| compound | symmetry | case | theory | result | measured |
|---|---|---|---|---|---|
| tetragonal N$_{2}$TiZr | P4/mmm, no. 123 | -1.2% biaxial strain in the (001) plane | PW91 | DOS within ~0.2 eV of E$_{F}$ 0.418 states/eV per atom; average Fermi velocity 7.149 10⁵ m/s | - |
| Y4ZrCo25 | Cmmm | - | GGA-PBE | enthalpy of formation -0.11 eV atom⁻¹ | - |
| rhombohedral O$_{3}$SnZn | R3c, no. 161 | +3% biaxial strain in the (0001) plane | rigid-ion Morse (force field) | average volume per atom 11.4 A^3/atom | - |
| wurtzite CdS | P6$_{3}$mc, no. 186 | - | PET-MAD-S 1.6 (machine-learned potential) | average volume per atom 25.4 A^3/atom | volume 25.12 Å³/atom (diffraction) |
| rhombohedral AlP$_{2}$Sb | R3m, no. 160 | - | GGA-PBE | volumetric mass density 3.264 g cm⁻³; average nearest-neighbor distance 2.440 angstrom; lattice parameter a 3.879 angstrom; unit-cell parameter c 24.68 angstrom; mean Sb-site bond distance (CN = 4) 2.912 angstrom | - |
| orthorhombic Mo$_{2}$NbS$_{8}$Ta | Imm2, no. 44 | - | GFN1-xTB (tight binding) | computed bandgap energy 0.00 eV | - |
| orthorhombic AlO$_{5}$ScZr | Amm2, no. 38 | at 6 GPa | DFT-LDA | average electron effective mass 1.79 mₑ | - |
| EuIn2Si2 | P4mm | on the lattice of CaIn2Si2 | GGA-PBEsol | highest spin moment of any atom 6.567 μB | - |